DFT (PBEsol) run on Rh2AsSb in P21/c finished: density of electronic states g(E) within roughly 0.4 eV on either side of the Fermi level = 0.471 states/eV per atom, Voigt–Reuss–Hill shear modulus = 60.57 GPa, isotropic Young's modulus in the Voigt–Reuss–Hill (VRH) scheme = 161.5 GPa, νH = 0.333, longitudinal acoustic velocity (polycrystalline average) = 4.927 km s⁻¹, vt (polycrystal) = 2.466 km s⁻¹
DFT (PBEsol) run on Fe6Sn6Ti in P6/mmm, neutral iron vacancy, 39-atom supercell (remark: not the ground state) finished: density of electronic states g(E) within roughly 0.4 eV on either side of the Fermi level = 0.844 states/eV per atom, electron spin polarization in an energy window around EF = -22.23 %, net magnetic moment of the simulation cell (spin only) = 36.54 μ_B, maximum spin magnetic moment on a single atom = 2.334 μ_B
MS-B86bl run on Mg4Zn3 in P6/mmm finished: density of electronic states g(E) within roughly 0.4 eV on either side of the Fermi level = 0.312 states/eV per atom
MS-B86bl run on Ta2RuCo5 in Cmmm, Ni substituting for Ru, 1 in 4 finished: density of electronic states g(E) within roughly 0.4 eV on either side of the Fermi level = 0.798 states/eV per atom
DFT (r2SCAN) run on La2Ni4AlP3 in P-4m2, neutral P vacancy (4-fold site), 30-atom cell finished: density of electronic states g(E) within roughly 0.4 eV on either side of the Fermi level = 0.647 states/eV per atom
r2SCAN+D3(BJ) run on 1T-vanadium disulfide, fluorine at the sulfur position, 12.5% F doping finished: density of electronic states g(E) within roughly 0.4 eV on either side of the Fermi level = 0.306 states/eV per atom, electron spin polarization in an energy window around EF = 83.56 %, net magnetic moment of the simulation cell (spin only) = 5 μ_B, maximum spin magnetic moment on a single atom = 1.417 μ_B
DFT (r2SCAN) run on TaNb2W2Mo in Amm2 finished: density of electronic states g(E) within roughly 0.4 eV on either side of the Fermi level = 0.690 states/eV per atom
DFT (PBEsol) run on Mn3Si (trimanganese silicide) in Fm-3m (remark: doubtful) finished: density of electronic states g(E) within roughly 0.4 eV on either side of the Fermi level = 0.956 states/eV per atom, electron spin polarization in an energy window around EF = 64.94 %, maximum spin magnetic moment on a single atom = 2.203 μ_B; vs measured: ordered moment = 0.19 μB (single crystal, for Mn, single-crystal neutron diffraction)
DFT (PBEsol) run on Al3FeIr4 in P4/mmm, neutral iron-on-aluminum antisite (site 3 of 3), 32-atom supercell finished: density of electronic states g(E) within roughly 0.4 eV on either side of the Fermi level = 0.688 states/eV per atom, electron spin polarization in an energy window around EF = -66.55 %, net magnetic moment of the simulation cell (spin only) = 21.25 μ_B, maximum spin magnetic moment on a single atom = 3.088 μ_B
DFT (PBEsol) run on TaNb7 in I4/mmm, neutral N interstitial, 32-atom cell finished: density of electronic states g(E) within roughly 0.4 eV on either side of the Fermi level = 1.200 states/eV per atom
r2SCAN+SOC run on La5Sb6Y in C2/m, neutral antimony self-interstitial, 36-atom supercell finished: density of electronic states g(E) within roughly 0.4 eV on either side of the Fermi level = 0.201 states/eV per atom
DFT-LDA run on F6TcTl2 in P-3m1, cadmium at the thallium position, on 1 of 6 sublattice sites (remark: doubtful: the average over energy may be far from the value at the Fermi level itself, and can even change the other way) finished: density of electronic states g(E) within roughly 0.4 eV on either side of the Fermi level = 0.899 states/eV per atom
DFT (r2SCAN) run on Hf2CSn in R-3m, Y substituting for Hf, 1 in 14 finished: density of electronic states g(E) within roughly 0.4 eV on either side of the Fermi level = 0.393 states/eV per atom
MS-PBEl run on RuSe8Ta3 in Cm, antimony at the selenium position (site 3 of 4), on 1 of 16 sublattice sites (remark: doubtful: the cells may differ in a second way, such as a distortion that only some of them made, so their differences needn't come from the stated change) finished: density of electronic states g(E) within roughly 0.4 eV on either side of the Fermi level = 0.405 states/eV per atom
WC run on Rh2YZn3 in P6/mmm, silver at the rhodium position, on 1 of 12 sublattice sites finished: density of electronic states g(E) within roughly 0.4 eV on either side of the Fermi level = 0.588 states/eV per atom
HISS run on Sn2GeSi in P-6m2, neutral Li interstitial, 32-atom cell finished: density of electronic states g(E) within roughly 0.4 eV on either side of the Fermi level = 0.174 states/eV per atom
hybrid DFT (HSE06) run on InIr4Sb3Sr2 in C222, gallium at the antimony position (4-fold site), on 1 of 9 sublattice sites finished: density of electronic states g(E) within roughly 0.4 eV on either side of the Fermi level = 0.405 states/eV per atom
DFT-LDA run on N6Sc5Zr in C2/m finished: density of electronic states g(E) within roughly 0.4 eV on either side of the Fermi level = 0.124 states/eV per atom
WC run on Ru5Ta in C2/c, neutral tantalum vacancy, 36-atom supercell finished: density of electronic states g(E) within roughly 0.4 eV on either side of the Fermi level = 1.049 states/eV per atom
DFT (PBEsol) run on B2Rh2Sr in Fddd, carbon at the boron position, on 1 of 12 sublattice sites finished: density of electronic states g(E) within roughly 0.4 eV on either side of the Fermi level = 0.259 states/eV per atom
SCAN+rVV10 run on Al4Ir5Ta in P4/mmm, neutral tantalum-on-aluminum antisite (site 1 of 2), 40-atom supercell finished: density of electronic states g(E) within roughly 0.4 eV on either side of the Fermi level = 0.213 states/eV per atom
DFT (PBEsol) run on L12 FePd3 in Pm-3m, molybdenum at the iron position, on 1 of 8 sublattice sites finished: density of electronic states g(E) within roughly 0.4 eV on either side of the Fermi level = 1.043 states/eV per atom, electron spin polarization in an energy window around EF = -44.05 %, maximum spin magnetic moment on a single atom = 3.404 μ_B
AM05 run on V3RuTe6 in R-3 (remark: not the ground state) finished: density of electronic states g(E) within roughly 0.4 eV on either side of the Fermi level = 0.910 states/eV per atom, electron spin polarization in an energy window around EF = 55.07 %, maximum spin magnetic moment on a single atom = 1.670 μ_B
optPBE-vdW run on CHf4N4Zr in I4mm, neutral carbon self-interstitial, 50-atom supercell finished: density of electronic states g(E) within roughly 0.4 eV on either side of the Fermi level = 0.262 states/eV per atom